First-principles data

We ran vdW-DF-cx on R8 Ge (R-3) and found that its density of electronic states g(E) within roughly 0.2 eV on either side of the Fermi level is 0.119 states/eV per atom.
When Ga3AlP4 (Amm2) is calculated with GW (G0W0 from PBEsol), the computed direct band gap is 2.126 eV.
We ran SevenNet-l3i5 (machine-learned potential) on trigonal HgS (P3_121) and found that its formation energy is 0.03 eV atom⁻¹. In the lab, it shows a formation enthalpy of -13.9 kcal/mol (cinnabar, red form).
When Au3Ga (Pm-3m) is calculated with revPBE, the density of electronic states g(E) within roughly 0.2 eV on either side of the Fermi level is 0.363 states/eV per atom and the Fermi velocity averaged over the Fermi surface is 9.289 10⁵ m/s.
When cubic BiZrCaKO6 (F-43m) is calculated with RPBE (remark: doubtful), the harmonic mean of the directional hole effective masses is 1.419 m0.
When 2H-WSe2 (P63/mmc) (-2% biaxial strain in the (0001) plane) is calculated with rVV10, the E_strained − E_unstrained is 11.70 meV/atom and the direction-averaged in-plane stress σip (positive for tension) is -4.474 GPa.
We ran PBE on tetragonal WMgSr2O6 (P4/mcc) and found that its formation energy is -2.69 eV atom⁻¹.
We ran PBE on cubic KCsO (F-43m) ((111) plane strained biaxially by -0.8%) and found that its E_strained − E_unstrained is -0.447 meV/atom and its direction-averaged in-plane stress σip (positive for tension) is 0.293 GPa.
We ran r2SCAN+rVV10 on alpha-Sn and found that its Poisson's ratio from the Hill-averaged bulk and shear moduli is 0.269, its calculated Vickers hardness (empirical relation) is 3.769 GPa, its longitudinal acoustic velocity (polycrystalline average) is 3.737 km s⁻¹, its shear sound speed (polycrystalline) is 2.102 km s⁻¹ and its ΘD (elastic) is 213.1 K. When it is measured, the Debye temperature is 210 K (gray). When Sn (I41/amd) is measured, the Vickers hardness is 5 kgf/mm² (typical value) and the transverse speed of sound is 1.67 km/s (polycrystal, 295 K). When Sn (beta (white tin), I41/amd) is measured, the Poisson's ratio is 0.33. When Sn (phase not stated) is measured, the longitudinal speed of sound is 3.32 km/s (plate (bulk) velocity).
We ran PBEsol+D3(BJ) on cubic In4SbAs3 (P-43m) and found that its formation energy is -0.07 eV atom⁻¹.
When trigonal CdSiMoO6 (P312) is calculated with BLYP, the lowest zone-center optical phonon frequency (negative if imaginary) is -49.84 1/cm.
When Mg2HgZnO4 (P4mm) is calculated with PBE (remark: doubtful), the density of electronic states g(E) within roughly 0.2 eV on either side of the Fermi level is 0.034 states/eV per atom.
We ran AM05 on tetragonal Sn2ScKO6 (P4/mmm) (under 12 GPa) and found that its computed E_gap is 2.13 eV.
We ran PBEsol on Sb (Pm-3m) and found that its volume per atom is 28.7 Å³ per atom. Measurements on it find a volume of 31.55 Å³/atom (diffraction).
We ran r2SCAN on rhombohedral Al4GaP4As (R3m) (under 2 GPa) and found that its electron effective mass is 0.33 m0.
When trigonal Y2O2S is calculated with PBE, the mass per unit volume is 4.842 g/cm^3, the mean nearest-neighbour (NN) spacing is 2.394 angstrom, the lattice constant a is 3.804 angstrom, the cell parameter along the c axis is 6.619 angstrom and the ⟨d⟩ from the Y site to its 4 NNs is 2.278 angstrom. Measurements on it find a density of 4.9 g/cm³ (Tb-activated phosphor) and a = 3.78, c = 6.563 Å (hexagonal La2O3 type).
When trigonal Ga2CO (P3m1) (-1% uniaxial strain parallel to [11-20]) is calculated with PBEsol, the mean lateral strain ε_lat is 0.329 %.
We ran PBE on orthorhombic TaTiGe2 (Pmm2) (+2% equibiaxial strain in (100), other strain components zero) and found that its density of electronic states g(E) within roughly 0.2 eV on either side of the Fermi level is 0.461 states/eV per atom and its Fermi velocity averaged over the Fermi surface is 5.660 10⁵ m/s.
We ran PBEsol on trigonal GeTi3O8 (P312) (-3% uniaxial strain parallel to [0001]) and found that its electron effective mass is 1.52 m0.
When monoclinic MoSTe (Cm) (+4.5% [001] uniaxial strain, lateral dimensions fixed) is calculated with LDA, the E_strained − E_unstrained is 19.63 meV/atom and the uniaxial stress σ (positive in tension) is 6.245 GPa.
When orthorhombic GaCuSeTe (I2_12_12_1) is calculated with SevenNet-l3i5+D3(BJ) (machine-learned potential), the compression modulus is 63 GPa.
When In2NAs (R3m) (-1% biaxial strain in the (0001) plane) is calculated with r2SCAN, the density of electronic states g(E) within roughly 0.2 eV on either side of the Fermi level is 0.162 states/eV per atom, the Fermi velocity averaged over the Fermi surface is 3.924 10⁵ m/s, the E_strained − E_unstrained is 1.815 meV/atom and the direction-averaged in-plane stress σip (positive for tension) is -1.442 GPa.
We ran PBE on cubic AuRb (Pm-3m) ((001) plane strained biaxially by +1.5%) and found that its volume per atom is 37.7 Å³ per atom. In experiments on unstrained AuRb (Pm-3m), the volume is 34.41 Å³/atom (293 K, diffraction).
We ran r2SCAN on SnHfSi2O8 (Imm2) and found that its electron effective mass is 0.36 m0.